DFT results

Formula, Symmetry, System, Functional, "κ_C/(κ_P + κ_C) at room temperature (phonon BTE, ML potential) [%]", Four-phonon scattering rate normalized to the total rate for heat-carrying phonons at room temperature (BTE with MLP force constants) [%], "Mean free path above which phonons carry half of the heat at room temperature (Boltzmann transport, machine-learned potential) [nm]", 300 K lattice thermal conductivity (LTC) along a from the Peierls–Boltzmann equation using a machine-learned potential [W/m-K], BTE-calculated LTC along the b axis at room temperature using a machine-learning force field (MLFF) [W/m-K], MLIP-based BTE lattice thermal conductivity along c at room temperature [W/m-K], expt.
ZnBaI4, "P2_1/c, #14", temperature: 300, "Boltzmann equation in PET-MAD, on a structure that the potential relaxed and DFT didn't", 63.83, 12.6, 5.5, 0.21, 0.28, 0.19, -
Mg3NiO4, Pm-3m, "temperature: 300, grain: 20", "Boltzmann equation in PET-OMat, on a structure that the potential relaxed and DFT didn't", 2.25, 7.5, 95.2, 26.70, 26.70, 26.70, -
AlFeB2O6, "P312, #149", "temperature: 300, grain: 20", "Boltzmann equation in PET-OMat, on a structure that the potential relaxed and DFT didn't", 2.18, 3.3, 29.8, 14.23, 14.23, 14.20, -
ScNaS2, "R-3m, #166", "temperature: 300, grain: 20", "Boltzmann equation in PET-MAD, on a structure that the potential relaxed and DFT didn't", 1.88, 13.7, 14.0, 8.69, 8.69, 3.54, -
SnAl2Sr2GeB2O12, "P-3, #147", temperature: 300, "Boltzmann equation in PET-MAD, on a structure that the potential relaxed and DFT didn't", 9.36, 7.7, 12.2, 5.47, 5.47, 2.50, -
GaBe2CuTe4, "I-4, #82", temperature: 300, "Boltzmann equation in PET-MAD, on a structure that the potential relaxed and DFT didn't", 0.26, 9.1, 273.4, 18.42, 18.42, 16.74, -
Lu2GeS5, C2/m, temperature: 300, "Boltzmann equation in PET-MAD, on a structure that the potential relaxed and DFT didn't", 2.82, 10.2, 74.5, 5.45, 3.22, 5.22, -
Mo2CrNiSi6P12, P31m, temperature: 300, "Boltzmann equation in PET-MAD, on a structure that the potential relaxed and DFT didn't", 8.07, 5.1, 19.6, 5.44, 5.44, 1.03, -
NiB4O7, Cmcm, temperature: 300, "Boltzmann equation in PET-OMat, on a structure that the potential relaxed and DFT didn't", 2.34, 2.1, 101.3, 25.59, 26.12, 27.34, -
CdMg2As2, "I4_1/acd, #142", temperature: 300, "Boltzmann equation in PET-MAD, on a structure that the potential relaxed and DFT didn't", 27.24, 6.5, 93.3, 0.90, 0.90, 0.98, -
LiGe2N3, "Cmc2_1, #36", temperature: 300, "Boltzmann equation in PET-MAD, on a structure that the potential relaxed and DFT didn't", 0.47, 2.8, 205.1, 39.93, 53.23, 59.70, -
Al2SiO5, Pnnm, temperature: 300, "Boltzmann equation in PET-OMAD, on a structure that the potential relaxed and DFT didn't", 6.81, 5.4, 53.0, 7.60, 12.96, 11.78, "thermal conductivity = 7.58 W/(m K) (andalusite, 293 K), thermal conductivity = 7.57 W/(m K) (andalusite, 298 K, natural)"
BeMgSi2As4, "I-4, #82", temperature: 300, "Boltzmann equation in PET-MAD, on a structure that the potential relaxed and DFT didn't", 0.20, 9.7, 267.9, 36.59, 36.59, 33.65, -
InGa3As4, P-43m, temperature: 300, "Boltzmann equation in PET-MAD, on a structure that the potential relaxed and DFT didn't", 0.99, 11.7, 180.2, 21.04, 21.04, 21.04, -
Ag4SrP12, "P2_1/c, #14", temperature: 300, "Boltzmann equation in PET-MAD, on a structure that the potential relaxed and DFT didn't", 37.52, 14.2, 2.1, 0.36, 0.57, 0.69, -
VCu2LiSe4, "P-42m, #111", temperature: 300, "Boltzmann equation in PET-MAD, on a structure that the potential relaxed and DFT didn't", 1.02, 16.2, 75.1, 7.25, 7.25, 2.33, -
SnScLi, "F-43m, #216", temperature: 300, "Boltzmann equation in PET-MAD, on a structure that the potential relaxed and DFT didn't", 0.14, 36.4, 2426.5, 37.77, 37.77, 37.77, -
InCsSb2As2, "C222_1, #20", temperature: 300, "Boltzmann equation in PET-MAD, on a structure that the potential relaxed and DFT didn't", 7.07, 14.9, 14.0, 1.28, 0.79, 0.24, -
CaGe2B2O8, "P-3, #147", temperature: 300, "Boltzmann equation in PET-MAD, on a structure that the potential relaxed and DFT didn't", 12.22, 12.6, 12.8, 3.41, 3.41, 2.79, -
sinoite (disilicon dinitride oxide), -, temperature: 300, "Boltzmann equation in PET-MAD, on a structure that the potential relaxed and DFT didn't", 0.41, 6.3, 187.8, 69.61, 80.50, 80.92, -
Mo3Zn2O8, "P6_3mc, #186", temperature: 300, "Boltzmann equation in PET-MAD, on a structure that the potential relaxed and DFT didn't", 2.92, 4.9, 52.7, 10.86, 10.86, 6.23, -
CuAgB2Se4, "I-4, #82", temperature: 300, "Boltzmann equation in PET-MAD, on a structure that the potential relaxed and DFT didn't", 9.72, 9.9, 18.6, 1.93, 1.93, 1.97, -
YVO4 (yttrium vanadate), "I4_1/amd, #141", temperature: 300, "Boltzmann equation in PET-MAD, on a structure that the potential relaxed and DFT didn't", 4.65, 8.9, 23.3, 7.46, 7.46, 13.28, "thermal conductivity = 8.9 W/(m K) (in the basal plane, 295 K, quasi-one-dimensional flash method), thermal conductivity = 12.1 W/(m K) (along c, 295 K, quasi-one-dimensional flash method)"
Lu2Sn2O7 (lutetium stannate), "Fd-3m, #227", temperature: 300, "Boltzmann equation in PET-MAD, on a structure that the potential relaxed and DFT didn't", 18.36, 20.5, 16.7, 3.02, 3.02, 3.02, -
AlInAg2K4As4, "I222, #23", temperature: 300, "Boltzmann equation in PET-MAD, on a structure that the potential relaxed and DFT didn't", 29.00, 18.0, 10.3, 0.53, 0.47, 0.56, -
PtP2 (platinum diphosphide), "Pa-3, #205", temperature: 300, "Boltzmann equation in PET-MAD, on a structure that the potential relaxed and DFT didn't", 0.34, 6.7, 180.5, 47.45, 47.45, 47.45, "thermal conductivity = 0.26 W/(cm K) (polycrystal, 300 K, hot-pressed)"
Sc2Cu3TlTe5, "Cmcm, #63", temperature: 300, "Boltzmann equation in PET-MAD, on a structure that the potential relaxed and DFT didn't", 30.32, 13.4, 9.8, 0.86, 0.45, 0.53, -
GaBa11As9, "Iba2, #45", temperature: 300, "Boltzmann equation in PET-MAD, on a structure that the potential relaxed and DFT didn't", 46.49, 10.2, 22.7, 0.49, 0.44, 0.47, -
Ga2ZnGeN4, "I-42m, #121", temperature: 300, "Boltzmann equation in PET-MAD, on a structure that the potential relaxed and DFT didn't", 0.30, 3.3, 319.8, 89.73, 89.73, 89.85, -
AuBiS2, "C2/m, #12", temperature: 300, "Boltzmann equation in PET-MAD, on a structure that the potential relaxed and DFT didn't", 21.00, 13.0, 4.6, 0.56, 1.04, 0.64, -
TiY2O5, "Pnma, #62", temperature: 300, "Boltzmann equation in PET-MAD, on a structure that the potential relaxed and DFT didn't", 7.90, 3.2, 57.9, 5.03, 10.91, 6.31, -
Al6Ga4Pb3GeO20, "C2/m, #12", temperature: 300, "Boltzmann equation in PET-MAD, on a structure that the potential relaxed and DFT didn't", 32.00, 9.0, 2.5, 1.75, 1.76, 1.58, -